Simulation summary

- YAgSe2 (space group P212121), Hf substituting for Y, 1 in 8: HSE06 calculated largest energy gap near the Fermi level 1.649 eV, calculated E_LUMO − E_HOMO 0.000 eV
- NiCN2 (space group Cmcm), O substituting for N, 1 in 16: HSE12s (remark: doubtful: the run may have ended in a false, metastable or unconverged electronic or spin state) calculated largest energy gap near the Fermi level 3.808 eV, calculated E_LUMO − E_HOMO 0.000 eV, net spin magnetic moment per cell 0.000 μ_B
- MgZn4S3Te2 (space group #8), neutral tellurium vacancy defect (next to 1 Mg and 3 Zn), 30-atom cell: PBE0 calculated largest energy gap near the Fermi level 2.248 eV, calculated E_LUMO − E_HOMO 2.248 eV
- ScAgH4Cr2O10 (space group #2), neutral oxygen vacancy defect (site 3 of 5), 36-atom cell: N12-SX (remark: doubtful) calculated largest energy gap near the Fermi level 2.027 eV
- In6GaPAs6 (space group #1): HSE06 calculated largest energy gap near the Fermi level 0.322 eV, calculated E_LUMO − E_HOMO 0.322 eV
- CrF5 (space group C2/c), neutral Cu interstitial, 36-atom cell: r2SCAN (remark: doubtful: the moment doesn't fit the electron count, so bands are partly filled on this k-mesh) calculated largest energy gap near the Fermi level 0.361 eV, calculated E_LUMO − E_HOMO 0.000 eV
- ZrSnS3Se (space group #8), neutral selenium-on-sulfur antisite (site 1 of 3), 36-atom cell: HSE06+D3(BJ) calculated largest energy gap near the Fermi level 0.672 eV, calculated E_LUMO − E_HOMO 0.672 eV
- zinc-blende HgS: HSE06 calculated largest energy gap near the Fermi level 0.467 eV, calculated E_LUMO − E_HOMO 0.467 eV [experiment: HgS (F-43m): optical gap 0.54 eV (film, absorption edge from transmission and reflection)]
- magnesium zinc tin oxide Mg3ZnSn2O8 (space group #44), neutral zinc-on-magnesium antisite (4-fold site), 28-atom cell: DD-r2SCANH+SOC calculated largest energy gap near the Fermi level 5.630 eV, calculated E_LUMO − E_HOMO 5.630 eV
- 2H beta-CuCNS, copper-site rhodium, 25% Rh: DD-r2SCANH calculated largest energy gap near the Fermi level 0.988 eV, calculated E_LUMO − E_HOMO 0.000 eV, net spin magnetic moment per cell 0.080 μ_B, maximum local spin moment 0.061 μ_B [experiment: undoped CuCNS (P63mc): band gap 3.6 eV]
- AlBNP (space group R3m): HSE06+D3(BJ) calculated largest energy gap near the Fermi level 1.555 eV, calculated E_LUMO − E_HOMO 1.555 eV
- Pb7S3Se4 (space group #8): DD-RSH-CAM calculated largest energy gap near the Fermi level 0.549 eV, calculated E_LUMO − E_HOMO 0.549 eV
- Sb2S3, nanosheet: HSE06 calculated largest energy gap near the Fermi level 1.599 eV, calculated E_LUMO − E_HOMO 1.599 eV
- potassium calcium cadmium antimonide K2CaCdSb2 (space group #115), cadmium-site zinc, 1 in 4: HSE06 calculated largest energy gap near the Fermi level 1.275 eV, calculated E_LUMO − E_HOMO 1.275 eV
- zircon-type LuVO4, oxygen-site phosphorus, 4.17% P: HSE06 calculated largest energy gap near the Fermi level 1.475 eV, calculated E_LUMO − E_HOMO 1.475 eV, net spin magnetic moment per cell 1 μ_B, maximum local spin moment 0.369 μ_B [experiment: undoped LuVO4 (I41/amd): band gap 3.8 eV (single crystal)]
- magnesium carbide MgC2 (space group #136): optB88-vdW calculated largest energy gap near the Fermi level 2.849 eV, calculated E_LUMO − E_HOMO 2.849 eV
- intermetallic MgZrRhAl (space group #216), aluminum-site mercury, 1 in 8: HSE06 calculated largest energy gap near the Fermi level 0.784 eV, calculated E_LUMO − E_HOMO 0.000 eV
- palladium lead fluoride PdPbF6 (space group #166): HISS calculated largest energy gap near the Fermi level 4.022 eV, calculated E_LUMO − E_HOMO 4.022 eV
- Cd4ZnSTe4 (space group #160): DD-r2SCANH calculated largest energy gap near the Fermi level 1.451 eV, calculated E_LUMO − E_HOMO 1.451 eV
- cesium sodium mercury sulfide CsNaHgS2 (space group #12), neutral hydrogen at an interstitial site, 30-atom cell: LDA calculated largest energy gap near the Fermi level 1.021 eV, calculated E_LUMO − E_HOMO 0.063 eV
- double perovskite Cs2NaTbCl6, chlorine-site bromine, 1 in 18: r2SCAN calculated largest energy gap near the Fermi level 1.625 eV, calculated E_LUMO − E_HOMO 1.445 eV [experiment: Cs2NaTbCl6 (Fm-3m): optical gap 5.08 eV (nanostructure, UV-vis absorption)]
- magnesium zinc aluminum oxide MgZnAl4O8 (space group #160), oxygen-site sulfur (next to 2 Al, 1 Mg and 1 Zn), 1 in 16: r2SCAN+rVV10 calculated largest energy gap near the Fermi level 2.849 eV, calculated E_LUMO − E_HOMO 2.849 eV
- ordered Mo0.5W0.5O3 (space group #99), tungsten-site vanadium, 1 in 4: PBE0 (remark: doubtful: the moment doesn't fit the electron count, so bands are partly filled on this k-mesh) calculated largest energy gap near the Fermi level 0.839 eV, calculated E_LUMO − E_HOMO 0.000 eV, net spin magnetic moment per cell 0.500 μ_B, maximum local spin moment 0.130 μ_B
- intermetallic NaMnBi (space group #129), bismuth-site arsenic, 1 in 8: HSE06 calculated largest energy gap near the Fermi level 1.115 eV, calculated E_LUMO − E_HOMO 1.115 eV, net spin magnetic moment per cell 0.000 μ_B, maximum local spin moment 4.415 μ_B